Simulation summary

Compound & Symmetry & Case & Functional & Remark & Result & measured \\
\hline
delafossite LaCuO$_2$ & - & - & r²SCAN & - & electronic permittivity by r2SCAN 4.57 & - \\
TbPd5Ge & P4/mmm & - & GGA-PBEsol & 4f moments left out & magnetic moment 0.0 μB per atom & - \\
hexagonal ScTaN$_2$ & P6$_3$/mmc, No. 194 & Al interstitial ($\mathrm{Al_{i}}$) & r²SCAN & with one N atom pushed out of its site, with the framework broken & binding energy of one added Al atom -10.64 eV & - \\
SrTa2O4 & Pbcm & - & HSE & - & theoretical band gap 1.8 eV & - \\
cubic Bi$_3$In$_5$O$_{12}$ & Ia$\bar{3}$d, No. 230 & - & HSE & - & theoretical band gap 3.6 eV & - \\
tetragonal BaSr$_3$Hf$_4$O$_{12}$ & P4/mmm, No. 123 & - & HSE & - & density 7.68 g/cm³; energy above competing phases 30 meV/atom & - \\
trirutile Cr$_2$TeO$_6$(110) & - & - & r²SCAN+U & - & ionization energy 6.9 eV & - \\
trigonal InTe$_2$ & P$\bar{3}$m1, No. 164 & - & r²SCAN+rVV10 & - & barrier to sliding 3.88 meV/Å²; barrier to sliding, at the harder gap if there are two 3.88 meV/Å² & - \\
orthorhombic Na$_2$Ga$_2$GeS$_6$ & Fdd2, No. 43 & - & DD-r²SCANH with spin-orbit coupling & - & theoretical band gap 4.8 eV & band gap = 3.1 eV \\
La4Cu3Si & Pmm2 & - & r²SCAN & - & volume 25 Å³ per atom & - \\
Sn3SiO5 & P21 & - & r²SCAN & - & density 5.40 g/cm³; energy above competing phases 91 meV/atom; cohesive energy 5.03 eV/atom & - \\
monoclinic NiPtSi$_2$ & P2$_1$/m, No. 11 & F interstitial ($\mathrm{F_{i}}$) & r²SCAN & - & binding energy of one added F atom 0.51 eV; volume that one added F atom takes up 15.3 Å³; change of the cell's net moment with one F atom added 0.00 μB & - \\
AgZnInTe3 & C2221 & - & r²SCAN & - & formation energy -0.4 eV per atom & - \\
monoclinic Hf$_5$MoN$_6$ & C2/m, No. 12 & dilute Pd impurity & r²SCAN & - & heat of solution of Pd 0.19 eV; heat of solution of Pd at saturation 0.57 eV; change of volume by one atom of Pd 3.4 Å³ & - \\
MgRh2Si & Fm-3m & (210) surface & r²SCAN & - & surface energy 1.8 J/m² & - \\
Mg4ZnSe5 & R3m & - & r²SCAN+rVV10 & - & volume 25 Å³ per atom & - \\